When an AlGa4P5(11-20) slab (R3m) (t_film = 7.6 Å) is calculated with revPBE, the calculated bandgap is 1.25 eV.

When a neutral sulfur vacancy (VS) (site 2 of 8) in Sn2TiHfS8 (P3m1) (cell size N_atoms = 36) is calculated with PBE+D3(BJ), the mean outward relaxation of the nearest neighbours around the defect is 0.001 Å and the max. displacement of host atoms is 0.715 Å.

We ran LDA on a sheet of WS2 (P63/mmc) (5 layers) and found that its ionization energy is 5.28 eV. Experiment gives WS2 (R3m) an ionisation energy of 5.74 eV (film, 1 layer).

When a pyrite-type PdSe2(001) slab (t_film = 9.4 Å) is calculated with optB86b-vdW, the electronic density of states near the Fermi level (within about 0.2 eV) is 0.421 states/eV per atom.

We ran HSE06 on a neutral Zn-on-La antisite in ZnLa2TiO6 (R-3) (30-atom cell) and found that its calculated largest energy gap near the Fermi level is 4.194 eV, its calculated electronic gap between occupied and empty levels is 0.086 eV and its maximum atom-resolved spin moment is 0.089 μB. When undoped ZnLa2TiO6 (P21/c) is measured, the band gap is 3.9 eV (powder, diffuse reflectance).

We ran PBE on GaBP2 (R3m) and found that its isotropic shear modulus μ (Hill approximation) is 77.65 GPa, its VRH-averaged elastic modulus E is 186.2 GPa, its elastic constant C11 is 198.6 GPa, its elastic constant C12 is 46.72 GPa, its elastic constant C13 is 44.37 GPa and its elastic constant C33 is 266.4 GPa.

We ran PBEsol on a tellurium dopant on an iodine site (TeI) (4-fold site) in BaNa4S2I2 (P4/mmm) (12.5% Te-doped) and found that its cell length a is 5.114 Å, its unit cell dimension c is 11.52 Å, its average distance from the dopant site to its 4 nearest neighbors is 3.538 Å and its volume change per atom is -0.495 %.

When a mercury dopant on a gold site (HgAu) (site 4 of 5) in Au5Ag9 (P3m1) (20% Hg-doped) is calculated with PBE (remark: doubtful), the electronic density of states near the Fermi level (within about 0.4 eV) is 0.284 states/eV per atom.

When a neutral Mg vacancy (site 2 of 2) in Mg2TiSiO6 (R3) (40-atom cell) is calculated with PBE, the net spin magnetic moment per cell is 2 μB and the maximum atom-resolved spin moment is 0.167 μB.

We ran PW91 on neutral antisite tellurium on the bismuth sublattice (TeBi) in a sheet of GeBi2Te4 (biaxial strain ε_∥ = +1%, cell size 28 atoms) (remark: doubtful: the moment doesn't fit the electron count, so bands are partly filled on this k-mesh) and found that its net spin magnetic moment per cell is 0.571 μB and its maximum atom-resolved spin moment is 0.188 μB.

We ran PBEsol on a germanium dopant on a gallium site (GeGa) in GaAgNBr (R3m) (on 1 of 7 sublattice sites) and found that its cell length a is 3.327 Å, its unit cell dimension c is 21.39 Å, its average distance from the dopant site to its 3 nearest neighbors is 1.915 Å and its volume change per atom is 0.965 %.

When the (001) surface of Ti3CN2 (I4/mmm) (19.1 Å film) is calculated with LDA, the electronic density of states near the Fermi level (within about 0.2 eV) is 0.352 states/eV per atom.

We ran PET-MAD-S 1.6 (machine-learned potential) on GaInSb2 (Cm) and found that its average volume per atom is 32.0 Å³ per atom.

We ran r2SCAN+rVV10 on orthorhombic PdS2 (Pbca) and found that its cell length a is 5.478 Å, its b-axis lattice constant is 5.560 Å, its unit cell dimension c is 7.511 Å, its crystal density is 4.952 g/cm^3, its average nearest-neighbor distance ⟨d_NN⟩ is 2.164 Å and its mean interlayer d-spacing is 3.755 Å. As measured, it has a = 5.46, b = 5.541, c = 7.531 Å (powder, on the paper's own axes) and a density of 4.91 g/cm³.

We ran HSE06@PBE on an InP(110) slab (t_film = 4.2 Å) and found that its calculated bandgap is 2.38 eV. In the lab, bulk InP (sphalerite, F-43m) shows a band gap of 1.35 eV (at Γ).

When CdTe is calculated with HSE06@PBE, the calculated bandgap is 1.55 eV. Experiment gives it a band gap of 1.56 eV (zincblende, 300 K).